DFT (PBE) run on YScN2 (P4/mmm) finished: shear modulus (Hill average) = 131.9 GPa, Young's modulus (Hill average) = 315.7 GPa, energy of mixing from ScN and YN in the Fm-3m structure = 83.63 meV/atom, Poisson's ratio (Hill average) = 0.197, longitudinal speed of sound in a polycrystal = 8.297 km/s, transverse speed of sound in a polycrystal = 5.098 km/s
DFT-LDA run on B2FeNi (Pmn21, #31), (010)-oriented surface, 10.2 Å thin film (remark: doubtful: it includes the strain energy of another functional's geometry) finished: surface energy = 3.00 J/m2
rev-vdW-DF2 run on HfTiO4 (P21212) finished: theoretical smallest direct gap = 2.695 eV
PBE+D3(BJ) run on 6R-lead iodide (R-3m, #166), free-standing 2D crystal, 2-layer finished: theoretical smallest direct gap = 2.493 eV [measured: PbI2 (P63mc): optical gap = 2.58 eV (nanostructure, 3 layers, 3 nm, 4 K, exciton photoluminescence peak wavelength)]
DFT (PBEsol) run on CoLaSi, (100) thin film, around 8 Å in thickness, indices relative to the ordered structure's axes, outermost Si exchanged for Ga finished: mean distance to the nearest neighbour = 2.450 Å, height between the outermost atoms = 6.474 Å, distance from a replaced site to the nearest atom of the rest of the film = 2.393 Å
DFT-LDA run on ordered Si0.5Ge0.5O2 (Cmmm, #65), neutral O vacancy defect (Vac_O) (next to 2 Ge and 1 Si), relative to the pure elements, supercell of 24 atoms (remark: doubtful: it includes the strain energy of another functional's geometry) finished: formation energy = 5.28 eV
HSE06@PBE run on BaMoS4 (I41/a), (001) surface, 16.2 Å film finished: theoretical band gap = 2.15 eV
DFT (PBE) run on O6RuSr2Ti (P4/mmm, #123), neutral O vacancy defect (Vac_O) (next to 2 Ru), calculated in a cell of 30 atoms finished: mean outward shift of the defect site's first shell of neighbours = -0.112 Å, largest shift of a host atom = 0.229 Å
DFT-LDA run on HfSeTe (P-6m2, #187) finished: density of states within about 0.4 eV of the Fermi level = 0.444 states/eV per atom
DFT-LDA run on 3R-MoS2 (R3m), sheet, 2 layers (remark: doubtful) finished: electron affinity = 4.59 eV [measured: MoS2 (P63/mmc): electron affinity = 4 eV]
DFT (PBEsol) run on AlSb, neutral Al vacancy in a sheet, 36-atom cell (remark: doubtful) finished: work function = 4.11 eV
r2SCAN meta-GGA run on CuO2Sn (P4mm, #99), free-standing 2D crystal, 3-layer (remark: doubtful) finished: work function = 5.00 eV
DFT (PBE) run on LaO8Ta2Y (C2, #5), neutral Y on the Ta site (Y_Ta) (site 1 of 2), calculated in a cell of 24 atoms finished: net spin moment of the cell = 2 μB, largest spin moment on one atom = 0.361 μB
DFT (PBEsol) run on zinc-blende cadmium sulfide (F-43m, #216) (remark: doubtful) finished: mean electronic relative permittivity = 6.641 [measured: electronic permittivity = 5.27 (zincblende)]
PET-MAD-S 1.6 (machine-learned potential) run on rhombohedral LaAlO3 (R-3c), (11-20) surface, 8.1 Å film finished: surface energy = 1.59 J/m2
DFT (PBEsol) run on AgLi3 (Fm-3m, #225), (110)-oriented surface, 6.8 Å thin film finished: work function = 3.45 eV